Calculated properties

Compound; Space group; System; Functional; Remark; Result; observed
Pb3CdSe2Te2; No. 166; -; BEEF-vdW; -; calculated direct band gap 0.837 eV; -
BaPtSeO6; P312; on the lattice of BaPtTeO6; HSE06 hybrid DFT; -; calculated direct band gap 3.338 eV; -
BaCa3Se4; No. 123; at p = 4 GPa; HSE06 hybrid DFT; -; calculated direct band gap 2.671 eV; -
full-Heusler NbFe2Al; No. 225; -; HSE06 hybrid DFT; -; calculated direct band gap 1.173 eV; -
oxygen; No. 63; -; HSE06+D3; -; calculated direct band gap 2.274 eV; -
ThO2; Fm-3m; at 6 GPa; HSE06 hybrid DFT; -; calculated direct band gap 6.294 eV; ThO2 (Fm-3m) at ambient pressure: band gap = 5.5 eV (approximate)
LaBiAl2O6; No. 44; uniaxial strain ∥ [100]: +3%; TASK; -; calculated direct band gap 4.933 eV; -
GaSe; C2/m; -; HSE06+D3(BJ); -; calculated direct band gap 2.318 eV; GaSe (P-6m2): smallest direct gap = 2.13 eV (10 K, quoted from Cingolani 1988)
Y3Sc2Ga2N7; No. 139; in the unit cell of Y3Sc2In2N7; r2SCAN meta-GGA; -; calculated direct band gap 0.502 eV; -
TiOsIrAl; No. 216; -; B3LYP; -; calculated direct band gap 1.603 eV; -
AlBN2; No. 31; at p = 12 GPa; r2SCAN meta-GGA; -; calculated direct band gap 5.278 eV; -
In4AlPAs4; R3m; -; HSE06 hybrid DFT; -; calculated direct band gap 0.940 eV; -
InAl3Sb4; No. 121; -; DD-RSH-CAM; -; calculated direct band gap 1.481 eV; -
Ge2BiSbTe5; Cm; -; HSE06 hybrid DFT; -; "calculated direct band gap 0.453 eV; directionally averaged hole effective mass (harmonic mean) 0.245 m_0"; -
NaI2; C2/m; -; vdW-DF2; -; calculated direct band gap 1.565 eV; -
BeHg3Te4; No. 121; -; GGA-PBEsol; doubtful: the gap is so narrow that the bands may be crossed or inverted; calculated direct band gap 0.080 eV; -
Ag3SO4F; No. 215; -; DD-RSH-CAM; -; calculated direct band gap 6.057 eV; -
Ba3HfZr2O9; No. 164; -; SCAN0; -; calculated direct band gap 6.196 eV; -
MgCdO2; No. 160; at p = 4 GPa; LDA (VWN); -; calculated direct band gap 0.731 eV; -
Cs2SnBrCl3I2; Fmm2; +3% biaxial strain in the (100) plane; DD-RSH-CAM; -; calculated direct band gap 3.432 eV; -
NaAlSnTeSe3; P1; -; HSE06 hybrid DFT; -; calculated direct band gap 2.853 eV; -
Mg3CdO4; P3m1; -; HSE06 hybrid DFT; -; calculated direct band gap 2.485 eV; -
Ga3InN4; No. 160; -; revPBE0; -; calculated direct band gap 2.427 eV; In0.25Ga0.75N (alloy, wurtzite, P63mc): band gap = 2.71 eV (film, spectroscopic ellipsometry)
Li2TlPO4; No. 121; -; HSE06 hybrid DFT; -; "calculated direct band gap 4.610 eV; elastic stiffness coefficient c11 88.29 GPa; elastic stiffness coefficient c12 73.67 GPa; elastic stiffness coefficient c13 38.31 GPa; elastic stiffness coefficient c33 90.88 GPa; elastic stiffness coefficient c44 -7.17 GPa"; -